[PET-OMAD-S+D3(BJ) (machine-learned potential)] Cu2ZrSe3 (C2/m): G_VRH = 28.19 GPa, polycrystalline Young's modulus (Hill) = 73.47 GPa, ω_max(Γ) of the simulation cell = 280.2 cm⁻¹, ν (Hill average) = 0.303, isotropic aggregate VP = 3.891 km/s, S-wave velocity of the polycrystalline material = 2.069 km/s
[r2SCAN meta-GGA] CrSi2 (P6422) (remark: without LO-TO splitting): highest Γ-point phonon frequency = 492 cm⁻¹; vs experiment: highest zone-centre phonon = 456 cm⁻¹ (the highest Raman-active mode, at 295 K, by Raman spectroscopy, on a single crystal)
[r²SCAN+rVV10] PtZr2S2Se4 (No. 156): computed bandgap = 0.36 eV
[DFT-LDA] Si3GeTe4I4 (No. 1), -2.25% isotropic strain within the (010) plane: computed bandgap = 0.49 eV
[r2SCAN meta-GGA] PdCuZnAl (P4mm): cell volume per atom = 13.4 Å³/atom
[HSE06 hybrid DFT] PdNb2 (No. 129): cell volume per atom = 16.8 Å³/atom
[SevenNet-0 (machine-learned potential)] Al3InNSb3 (No. 160): heat of formation = -0.06 eV/atom
[DFT-LDA] CaZn2TeO6 (R3): computed minimum direct band gap = 2.052 eV
[HSE06+D3(BJ)] Sn2TiTe6 (No. 162) (remark: doubtful): average DOS within approximately ±0.2 eV of the Fermi level = 0.594 states/eV per atom
[MACE-MPA-0 (machine-learned potential)] Pb4Sn2SeTe5 (P3m1): bulk modulus = 36 GPa
[revTPSS] SnTaNbS4O2 (Cm): average DOS within approximately ±0.4 eV of the Fermi level = 0.258 states/eV per atom
[r2SCAN meta-GGA] SnTiO4 (No. 109): cell volume per atom = 11.3 Å³/atom
[GGA-PBEsol] CuNi2Si (No. 139): bulk modulus = 219 GPa
[GGA-PBEsol] ordered SnS0.25Se0.75 (No. 166), -1.2% uniaxial strain parallel to [1-100] (remark: without LO-TO splitting): highest Γ-point phonon frequency = 203 cm⁻¹
[HISS] Ga3AlBa2Te8 (No. 111): S-wave velocity of the polycrystalline material = 1.662 km/s, θD^el = 167.4 K
[HSE06 hybrid DFT] corundum V2O3, under biaxial strain of +2% in the (11-20) plane, other dimensions fixed (remark: doubtful: it relaxed to a cell whose proportions differ from the given one's by over 8%): computed bandgap = 1.26 eV; vs experiment: unstrained V2O3 (phase not stated): band gap = 0.66 eV (low-temperature insulating phase)
[DFT-LDA] MoZrN2 (No. 174): average DOS within approximately ±0.4 eV of the Fermi level = 0.213 states/eV per atom
[MS-B86bl] In2SnI4 (C2/m): reciprocal of the direction-averaged inverse hole effective mass = 0.670 m0
[rVV10] ZrTi2SnS8 (P2/m): bulk modulus = 39 GPa
[PET-MAD-S 1.6 (machine-learned potential)] Al3Cu2Ru (No. 164): cell volume per atom = 13.0 Å³/atom
[PBEsol+D3(BJ)] BaCaOS (P63mc) (remark: doubtful): reciprocal of the direction-averaged inverse hole effective mass = 2.683 m0
[optB88-vdW] ScHf4N4 (I4/m): average DOS within approximately ±0.2 eV of the Fermi level = 0.352 states/eV per atom
[GGA-PBEsol] Ga5RuY (No. 123): cell volume per atom = 17.7 Å³/atom
[GGA-PBEsol] WIn2O6 (No. 162): heat of formation = -1.80 eV/atom